DFT results

Crystal; Symmetry; Method; Remark; Formation energy [eV/atom]; measured
W7Ag; C2/m; SCAN+rVV10; doubtful: it includes the strain energy of another functional's geometry; 0.3; -
CrCo₂; No. 71; DFT (r2SCAN); doubtful; 0.2; -
AlRh; No. 141; SG4; -; -0.7; AlRh (Pm-3m): formation enthalpy = -212.7 kJ/mol (powder, direct synthesis calorimetry)
VHfS₄; No. 187; rVV10; -; -1.2; -